First-principles data

When Li5Si2 in R-3m is calculated with DFT (r2SCAN), the volume per atom is 14.3 Å³/atom.
When LuScRuPt in F-43m is calculated with DFT (r2SCAN), the volume per atom is 17.8 Å³/atom.
We ran DFT (r2SCAN) on VO2F in Cc and found that its volume per atom is 12.3 Å³/atom.
When CoSc3O6 in R3 is calculated with r2SCAN+rVV10, the volume per atom is 10.7 Å³/atom.
We ran r2SCAN+D4 on zinc-blende GaP in F-43m and found that its volume per atom is 20.0 Å³/atom. As measured, it has a volume of 20.24 Å³/atom (diffraction).
We ran rev-vdW-DF2 on BiTeAt in P-3m1 and found that its volume per atom is 39.5 Å³/atom.
We ran r2SCAN+rVV10 on NaCaScBr6 in P312 and found that its volume per atom is 30.3 Å³/atom.
When IrBe2 in P4/nmm is calculated with DFT-PBEsol, the volume per atom is 9.9 Å³/atom.
We ran r2SCAN+rVV10 on Rb2CuRhBr6 in R-3 and found that its volume per atom is 26.9 Å³/atom.
We ran DFT (r2SCAN) on La2ThO5 in R-3m and found that its volume per atom is 15.8 Å³/atom.
We ran vdW-DF3-opt2 on SnTe in Pnma and found that its volume per atom is 31.8 Å³/atom. Experiment gives SnTe (Fm-3m) a volume of 31.55 Å³/atom (diffraction).
When Ra2SrI6 in I4/mmm is calculated with r2SCAN+rVV10, the volume per atom is 47.2 Å³/atom.
We ran DFT-PBE on LiRuGaAl in F-43m and found that its volume per atom is 13.8 Å³/atom.
We ran r2SCAN+rVV10 on BaI4 in C2/m and found that its volume per atom is 47.1 Å³/atom.
We ran DFT-PBEsol on BaDyS2 in Fd-3m and found that its volume per atom is 24.8 Å³/atom.
We ran DFT (r2SCAN) on La3O4Br in P4/mmm and found that its volume per atom is 20.1 Å³/atom.
We ran DFT (r2SCAN) on MgRuGe in I4mm and found that its volume per atom is 15.2 Å³/atom.
We ran DFT (r2SCAN) on ThRhGe3 in I4mm and found that its volume per atom is 19.4 Å³/atom.
We ran DFT (r2SCAN) on LaNi3B2 in P6/mmm and found that its volume per atom is 11.7 Å³/atom.
We ran DFT (r2SCAN) on RbMoB3O8 in P1 and found that its volume per atom is 15.3 Å³/atom.
When NaMgBN2 in I-4m2 is calculated with DFT (r2SCAN), the volume per atom is 12.4 Å³/atom.
We ran DFT (r2SCAN) on AgHgAuS2 in C2/c and found that its volume per atom is 24.0 Å³/atom.
We ran optB86b-vdW on PbHgSe2 in P3m1 and found that its volume per atom is 30.0 Å³/atom.
We ran DFT-PBEsol on TiP-type ZrAs and found that its volume per atom is 19.9 Å³/atom. In the lab, ZrAs (P63/mmc) shows a volume of 20.16 Å³/atom (diffraction).
We ran hybrid DFT (HSE06) on PbGa2O4 in Ama2 and found that its volume per atom is 15.4 Å³/atom. Measurements on PbGa2O4 (Ama2) find a volume of 15.07 Å³/atom (diffraction).
When Mg2Ru2Ge in P4/mbm is calculated with DFT-PBEsol, the volume per atom is 16.4 Å³/atom.
When YRu2Si2 in I4/mmm is calculated with DFT-PBE, the volume per atom is 16.8 Å³/atom.
When NaTaB2O6 in Pna21 is calculated with DFT (r2SCAN), the volume per atom is 12.7 Å³/atom.
We ran DFT (r2SCAN) on HgSc2S4 in Fd-3m and found that its volume per atom is 22.4 Å³/atom.
When Rb2GeO3 in Cmc21 is calculated with DFT (r2SCAN), the volume per atom is 20.1 Å³/atom. Measurements on Rb2GeO3 (P21/c) find a volume of 19.72 Å³/atom (diffraction).
When KCuAl2Te4 in Ama2 is calculated with r2SCAN+rVV10, the volume per atom is 31.3 Å³/atom.
We ran DFT (r2SCAN) on Re4MnC2 in P-3m1 and found that its volume per atom is 12.0 Å³/atom.